Calculations on Ba4Se3Te (I4/mmm) with PET-OMAD-S (machine-learned potential) yield a B0 of 36 GPa.

With GGA-PBEsol, we obtain for CsGeBiBr6 (P312) a B0 of 11 GPa.

Calculations on Ba₂AuSb (Fm3̄m, cubic) with HSE yield a B0 of 33 GPa.

Calculations on Zn₃HgSSeTe₂ (Fmm2, orthorhombic) with Stillinger-Weber (force field) yield a B0 of 67 GPa.

With MACE-MPA-0 (machine-learned potential), we obtain for Ca2RhAgN (P4/mmm) a B0 of 70 GPa.

With PET-MAD-S 1.6 (machine-learned potential), we obtain for Na₂LiWO₃F₃ (R3, rhombohedral) a B0 of 54 GPa.

With PET-MAD-S 1.6 (machine-learned potential), we obtain for Pd₅Au₂Cu (I4/mmm, tetragonal) a B0 of 155 GPa.

With PET-OMAD-S (machine-learned potential), we obtain for LaY2ScIn4 (R-3m) a B0 of 59 GPa.

With PET-OMat-S (machine-learned potential), we obtain for NbAu₄ (I4/m, tetragonal) a B0 of 148 GPa.

With r²SCAN, we obtain for Y₅LuRu₄Ni₂ (I4/mmm, tetragonal) a B0 of 110 GPa.

With GGA-PBEsol, we obtain for LaCuO3 (Ama2) a B0 of 125 GPa.

Calculations on chalcopyrite zinc germanium phosphide with GGA-PBEsol yield a B0 of 83 GPa. In the lab, it shows a bulk modulus of 79 GPa (energy-dispersive x-ray diffraction in a diamond anvil cell).

Calculations on TiNb₂Mo (F4̄3m, cubic) with GGA-PBEsol yield a B0 of 185 GPa.

Calculations on Fe3InSnPb (Amm2) with PET-OMat-S (machine-learned potential) yield a B0 of 75 GPa.

Calculations on Sr₂CuAsO (P2₁/m, monoclinic) with r²SCAN yield a B0 of 63 GPa.

With MACE-MPA-0 (machine-learned potential), we obtain for YScFe₂CGe₂ (Cm, monoclinic) a B0 of 109 GPa.

With PET-OMAD-S+D3(BJ) (machine-learned potential), we obtain for Te2AsPS (C2/m) a B0 of 54 GPa.

Calculations on ZrTa3W8 (P3m1) with PET-OMat-S (machine-learned potential) yield a B0 of 225 GPa.

Calculations on Y₈C₄Bi (C2/m, monoclinic) with GGA-PBEsol yield a B0 of 72 GPa.

Calculations on RuPb8 (P-62m) with r²SCAN yield a B0 of 44 GPa.

With PET-MAD-S 1.6 (machine-learned potential), we obtain for Cd₂GeSe₄ (I4̄2m, tetragonal) a B0 of 29 GPa.

With GGA-PBEsol, we obtain for Ti₃MoC₄ (I4/mmm, tetragonal) a B0 of 297 GPa.

Calculations on CsRb₃Ca₂H₈ (Amm2, orthorhombic) with MACE-MPA-0+D3(BJ) (machine-learned potential) yield a B0 of 24 GPa.

With PET-MAD-S 1.6 (machine-learned potential), we obtain for Sr₂Ag₂In (P4/mbm, tetragonal) a B0 of 34 GPa.

With MACE-MPA-0 (machine-learned potential), we obtain for RuCo6Rh2 (Immm) a B0 of 207 GPa.

With PET-MAD-S 1.6 (machine-learned potential), we obtain for Ta3Ge2 (P4/mbm) a B0 of 176 GPa.

Calculations on Au₂ClF₃ (C2, monoclinic) with rVV10 yield a B0 of 37 GPa.

With rVV10, we obtain for MoBr₂Cl₂ (C2/m, monoclinic) a B0 of 25 GPa.

Calculations on BaMg2Au4Zn (R-3m) with PET-OMAD-S (machine-learned potential) yield a B0 of 63 GPa.

Calculations on RuNi₈ (I4/mmm, tetragonal) with MACE-MPA-0 (machine-learned potential) yield a B0 of 215 GPa.

With GGA-PBEsol, we obtain for CoAuCu₄Sn₆ (P3̄m1, trigonal) a B0 of 100 GPa.

Calculations on YPt₂Al (P6₃/mmc, hexagonal) with MACE-MPA-0 (machine-learned potential) yield a B0 of 117 GPa.